Calculated properties

WMoO₆ (tungsten molybdenum oxide) (Pm), (001) plane strained biaxially by +2%; rev-vdW-DF2 (remark: doubtful); hole effective mass (harmonic mean over directions) 1.890 m_e
Sr2CaMoO6 (Fm-3m), at 6 GPa; GGA-PBEsol; me* 0.79 m_e
PdPtTe₂ (palladium platinum telluride) (P3̄m1), 1 GPa; revPBE; average volume per atom 23 Å³ per atom
Na₃AlP₂ (sodium aluminum phosphide) (C2/c), (001) plane strained biaxially by -4.5%; HSE06@PBE; computed energy gap 2.3 eV
NbWS₄ (niobium tungsten sulfide), two-dimensional crystal, +1% equibiaxial in-plane strain; CHGNet 0.3.0 (machine-learned potential); total energy per atom referenced to zero strain 1.966 meV/atom; mean normal membrane stress (tension positive) 0.979 N/m
intermetallic NbVW₂ (P2/m), ε = +2.4% along [010], all other strain components zero; GGA-PBE; density of electronic states g(E) within roughly 0.2 eV on either side of the Fermi level 0.844 states/eV per atom; average electron speed at the Fermi level 4.570 10⁵ m/s; total energy per atom referenced to zero strain 8.772 meV/atom; uniaxial stress (+ tensile, − compressive) 6.937 GPa
ScNbS₄ (scandium niobium sulfide) (P2/m), (100) plane strained biaxially by +2.25%; PBE+D3(BJ); density of electronic states g(E) within roughly 0.2 eV on either side of the Fermi level 0.119 states/eV per atom; total energy per atom referenced to zero strain 8.696 meV/atom; ⟨σ∥⟩ (tension positive) 3.227 GPa
Sr₃CaMn₄O₁₂ (strontium calcium manganese oxide) (C2); PBE+U; formation energy from the elements -2.5 eV/atom
Si₂GeSn (P4̄m2), uniaxial strain ∥ [110]: +1.6%; GFN1-xTB (tight binding); average volume per atom 25 Å³ per atom
SrMgTi₂O₆ (strontium magnesium titanium oxide) (I4mm); GGA-PBE; computed minimum direct band gap 2.531 eV
NbWReS₆ (niobium tungsten rhenium sulfide), two-dimensional crystal, +1.2% equibiaxial in-plane strain; r²SCAN; me* 1.12 m_e
K₂AuMnF₆ (potassium gold manganese fluoride) (Fm3̄m), lattice parameters set to K₂AgMnF₆ values; GGA-PBEsol; mean NN distance 2.180 Å; mean distance between the gold site and the 6 closest atoms 2.325 Å
HfMoN2 (P-6m2); GGA-PBEsol; average volume per atom 11 Å³ per atom
hexagonal diamond (C); r²SCAN+rVV10; computed energy gap 3.5 eV [measured: C (diamond, Fd-3m): band gap = 5.4 eV (298 K)]
HfSnS₂Se₂ (Cm), (001) plane strained biaxially by +0.8%; MACE-MPA-0 (machine-learned potential); total energy per atom referenced to zero strain 0.746 meV/atom; ⟨σ∥⟩ (tension positive) 0.575 GPa
3C-SiC (F4̄3m); GW (G0W0 from PBE); computed minimum direct band gap 5.609 eV [measured: smallest direct gap = 6.0 eV (3C, 298 K)]
Mg3Zn3Ga4N8 (C2); GGA-PBEsol; average volume per atom 12 Å³ per atom
SrCaTi₂O₆ (strontium calcium titanium oxide) (Cmcm), (010) plane strained biaxially by -0.75%; GGA-PBEsol; average volume per atom 11 Å³ per atom
VSn₂S₅Se (P3m1), uniaxial strain ∥ [11̄00]: -0.8%; HSEsol; computed energy gap 0.0 eV
PbSe (lead selenide), two-dimensional crystal, -1% equibiaxial in-plane strain; GGA-PBEsol; me* 0.11 m_e
Cu₂SSe (P3m1), (0001) plane strained biaxially by +1.5%; LDA; lattice parameter a 3.842 Å; lattice parameter c 16.52 Å; crystal density 5.619 g/cm3; mean NN distance 2.259 Å; shortest Cu–neighbor distance in the first coordination shell 2.219 Å; maximum first-shell bond length around copper 2.352 Å
Ga₅P₂As₃ (I4̄m2), (001) plane strained biaxially by -1.6%; MACE-MPA-0 (machine-learned potential); total energy per atom referenced to zero strain 4.023 meV/atom; ⟨σ∥⟩ (tension positive) -1.792 GPa
ZnSnO₃ (zinc tin oxide) (C2/m), ε = +4.5% along [001], all other strain components zero; HSE06@PBE; computed energy gap 2.2 eV [measured: unstrained ZnSnO3 (R-3): band gap = 3.7 eV (powder, optical absorption)]
α-MoB₂ (P6/mmm), (0001) biaxial strain, ε∥ = -3%, ε⊥ = 0; r²SCAN; computed energy gap 0.0 eV [measured: unstrained MoB2 (hexagonal, P6/mmm): band gap = 0 eV (metallic, no gap)]
InSc₂N₃ (indium scandium nitride) (P3̄m1); GGA-PBEsol; crystal density 5.880 g/cm3; mean NN distance 2.246 Å; lattice parameter a 3.218 Å; lattice parameter c 7.769 Å; mean distance between the indium site and the 6 closest atoms 2.308 Å
AlSb (aluminum antimonide), (001) biaxial strain, ε∥ = -3.6%, ε⊥ = 0; PET-MAD-S 1.6+D3(BJ) (machine-learned potential); total energy per atom referenced to zero strain 28.77 meV/atom; ⟨σ∥⟩ (tension positive) -4.758 GPa
In₂BAsSb₂ (Pm); GGA-PBE; average volume per atom 28 Å³ per atom
CdMgS₂ (cadmium magnesium sulfide) (R3m), (0001) plane strained biaxially by +1%; GLLB-SC; computed energy gap 3.5 eV
Ga₄Se₃S (P3m1), under +3.6% shear between [112̄0] and [0001]; PBE+D3(BJ); me* 0.13 m_e
Na₄Mg₂SeS₃ (Amm2); r²SCAN; configurational energy (Fmm2 ordering taken as zero) 1.225 meV/atom
TaSbMo₂O₁₁ (R3m); HSE06; computed minimum direct band gap 4.460 eV
Pb₂ZrTiO₆ (lead zirconium titanium oxide) (Pmm2); GGA-PBEsol; formation energy from the elements -2.5 eV/atom